With r²SCAN+rVV10 shifted to the HSE06 gap, we obtain for Tl3IBr2 (Immm) a refractive index extrapolated to infinite wavelength of 2.28, an optical dielectric constant of 5.18, a real part of the complex refractive index at 589 nm of 2.43, a long-wavelength refractive-index anisotropy of 0.001, a Δn at 589 nm of 0.000 and a threshold energy for direct absorption of 1 per micrometer of 2.65 eV.

Calculations on NpPm2N4 (Pbam) with r²SCAN shifted to the HSE06 gap yield a refractive index extrapolated to infinite wavelength of 2.75, an optical dielectric constant of 7.56, a real part of the complex refractive index at 589 nm of 2.94, a long-wavelength refractive-index anisotropy of 0.048, a Δn at 589 nm of 0.036 and a threshold energy for direct absorption of 1 per micrometer of 2.79 eV.

Calculations on MnSiO3 (C2/c) with r²SCAN+U shifted to the HSE06 gap yield a refractive index extrapolated to infinite wavelength of 1.71, an optical dielectric constant of 2.93, a real part of the complex refractive index at 589 nm of 1.73, a long-wavelength refractive-index anisotropy of 0.028, a Δn at 589 nm of 0.029 and a constringence of 56. In the lab, MnSiO3 (rhodonite, P-1) shows a refractive index of 1.72 (single crystal, at 589 nm, mean of the principal indices) and a size of the birefringence of 0.01.

Calculations on V2Cu2BaO8 (I-42d) with r²SCAN shifted to the HSE06 gap yield a refractive index extrapolated to infinite wavelength of 2.07, an optical dielectric constant of 4.27, a real part of the complex refractive index at 589 nm of 2.13, a long-wavelength refractive-index anisotropy of 0.008, a Δn at 589 nm of 0.011 and a constringence of 25.

With r²SCAN+rVV10 shifted to the HSE06 gap, we obtain for C14H8N2 (C2/c) a refractive index extrapolated to infinite wavelength of 1.90, an optical dielectric constant of 3.60, a real part of the complex refractive index at 589 nm of 1.98, a long-wavelength refractive-index anisotropy of 0.483, a Δn at 589 nm of 0.552 and a constringence of 15.

Calculations on Rb3NdTm2Te6 (C2/m) with r²SCAN+rVV10 shifted to the HSE06 gap yield a refractive index extrapolated to infinite wavelength of 2.47, an optical dielectric constant of 6.09, a real part of the complex refractive index at 589 nm of 2.75, a long-wavelength refractive-index anisotropy of 0.155, a Δn at 589 nm of 0.279 and a threshold energy for direct absorption of 1 per micrometer of 2.85 eV.

Calculations on WCrO4 (Cmmm) with r²SCAN+U shifted to the HSE06 gap yield a refractive index extrapolated to infinite wavelength of 2.55, an optical dielectric constant of 6.48, a real part of the complex refractive index at 589 nm of 2.83, a long-wavelength refractive-index anisotropy of 0.230, a Δn at 589 nm of 0.207 and a threshold energy for direct absorption of 1 per micrometer of 1.90 eV.

Calculations on HgMgSe2 (Pmn2_1) with r²SCAN+rVV10 shifted to the HSE06 gap yield a refractive index extrapolated to infinite wavelength of 2.54, an optical dielectric constant of 6.44, a real part of the complex refractive index at 589 nm of 2.77, a long-wavelength refractive-index anisotropy of 0.060, a Δn at 589 nm of 0.067 and a threshold energy for direct absorption of 1 per micrometer of 1.39 eV.

Calculations on C5H9BCl3CuNO3 (Cc) with r²SCAN+rVV10 shifted to the HSE06 gap yield a refractive index extrapolated to infinite wavelength of 1.71, an optical dielectric constant of 2.94, a real part of the complex refractive index at 589 nm of 1.75, a long-wavelength refractive-index anisotropy of 0.135, a Δn at 589 nm of 0.145 and a constringence of 30.

Calculations on NbAgRb2O4 (I-4) with r²SCAN shifted to the HSE06 gap yield a refractive index extrapolated to infinite wavelength of 1.80, an optical dielectric constant of 3.25, a real part of the complex refractive index at 589 nm of 1.84, a long-wavelength refractive-index anisotropy of 0.018, a Δn at 589 nm of 0.020 and a constringence of 35.

With r²SCAN shifted to the HSE06 gap, we obtain for Al2RuTi (F-43m) a refractive index extrapolated to infinite wavelength of 4.99, an optical dielectric constant of 24.9, a real part of the complex refractive index at 589 nm of 5.70, a threshold energy for direct absorption of 1 per micrometer of 1.03 eV, a calculated excess of the optical onset over the energy gap of 0.17 eV and a threshold energy for direct absorption of 10 per micrometer of 1.50 eV.

Calculations on CaMn3P4O14 (P2_1/c) with r²SCAN+U shifted to the HSE06 gap yield a refractive index extrapolated to infinite wavelength of 1.67, an optical dielectric constant of 2.80, a real part of the complex refractive index at 589 nm of 1.69, a long-wavelength refractive-index anisotropy of 0.009, a Δn at 589 nm of 0.010 and a constringence of 68.

Calculations on Bi2WO4(TeO3)2 (C2/c) with r²SCAN shifted to the HSE06 gap+SOC yield a refractive index extrapolated to infinite wavelength of 2.32, an optical dielectric constant of 5.38, a real part of the complex refractive index at 589 nm of 2.42, a long-wavelength refractive-index anisotropy of 0.062, a Δn at 589 nm of 0.073 and a constringence of 17.

With r²SCAN+U shifted to the HSE06 gap, we obtain for AlCoAg2F7 (P-1) a refractive index extrapolated to infinite wavelength of 1.58, an optical dielectric constant of 2.48, a real part of the complex refractive index at 589 nm of 1.59, a long-wavelength refractive-index anisotropy of 0.006, a Δn at 589 nm of 0.007 and a constringence of 53.

Calculations on VCa2F8 (C2/m) with r²SCAN+U shifted to the HSE06 gap yield a refractive index extrapolated to infinite wavelength of 1.54, an optical dielectric constant of 2.37, a real part of the complex refractive index at 589 nm of 1.55, a long-wavelength refractive-index anisotropy of 0.092, a Δn at 589 nm of 0.099 and a constringence of 51.

Calculations on HoSmNCl3 (C2/m) with r²SCAN+rVV10 shifted to the HSE06 gap yield a refractive index extrapolated to infinite wavelength of 2.00, an optical dielectric constant of 4.01, a real part of the complex refractive index at 589 nm of 2.05, a long-wavelength refractive-index anisotropy of 0.063, a Δn at 589 nm of 0.073 and a constringence of 27.

With r²SCAN+rVV10 shifted to the HSE06 gap, we obtain for PaLaCa2S6 (R3) a refractive index extrapolated to infinite wavelength of 2.30, an optical dielectric constant of 5.29, a real part of the complex refractive index at 589 nm of 2.43, a long-wavelength refractive-index anisotropy of 0.003, a Δn at 589 nm of 0.001 and a constringence of 13.

With r²SCAN+rVV10 shifted to the HSE06 gap, we obtain for C4H6NO5Rh (P21/c) a refractive index extrapolated to infinite wavelength of 2.07, an optical dielectric constant of 4.27, a real part of the complex refractive index at 589 nm of 2.35, a long-wavelength refractive-index anisotropy of 0.827, a Δn at 589 nm of 1.343 and a threshold energy for direct absorption of 1 per micrometer of 2.43 eV.

With r²SCAN shifted to the HSE06 gap, we obtain for GdBa2SbO6 (R-3) a refractive index extrapolated to infinite wavelength of 1.95, an optical dielectric constant of 3.80, a real part of the complex refractive index at 589 nm of 1.98, a long-wavelength refractive-index anisotropy of 0.004, a Δn at 589 nm of 0.005 and a constringence of 44.

With r²SCAN shifted to the HSE06 gap, we obtain for CaU2O7 (R-3m) a refractive index extrapolated to infinite wavelength of 2.47, an optical dielectric constant of 6.08, a real part of the complex refractive index at 589 nm of 2.62, a long-wavelength refractive-index anisotropy of 0.058, a Δn at 589 nm of 0.128 and a constringence of 11.

With r²SCAN shifted to the HSE06 gap, we obtain for ScGdO3 (R-3c) a refractive index extrapolated to infinite wavelength of 2.06, an optical dielectric constant of 4.23, a real part of the complex refractive index at 589 nm of 2.10, a long-wavelength refractive-index anisotropy of 0.095, a Δn at 589 nm of 0.099 and a constringence of 40. Measurements on ScGdO3 (Pnma) find a refractive index of 2.17 (film, ellipsometry at 400 nm).

With r²SCAN+rVV10 shifted to the HSE06 gap, we obtain for Cs2KCa2Cl7 (I4/mmm) a refractive index extrapolated to infinite wavelength of 1.62, an optical dielectric constant of 2.62, a real part of the complex refractive index at 589 nm of 1.64, a long-wavelength refractive-index anisotropy of 0.005, a Δn at 589 nm of 0.005 and a constringence of 47.

Calculations on NaK2PO4 (I-4) with r²SCAN shifted to the HSE06 gap yield a refractive index extrapolated to infinite wavelength of 1.53, an optical dielectric constant of 2.33, a real part of the complex refractive index at 589 nm of 1.54, a long-wavelength refractive-index anisotropy of 0.001, a Δn at 589 nm of 0.001 and a constringence of 70.

Calculations on Tm2(C2O4)3·6H2O (P-1) with r²SCAN+rVV10 shifted to the HSE06 gap yield a refractive index extrapolated to infinite wavelength of 1.61, an optical dielectric constant of 2.60, a real part of the complex refractive index at 589 nm of 1.63, a long-wavelength refractive-index anisotropy of 0.148, a Δn at 589 nm of 0.156 and a constringence of 54.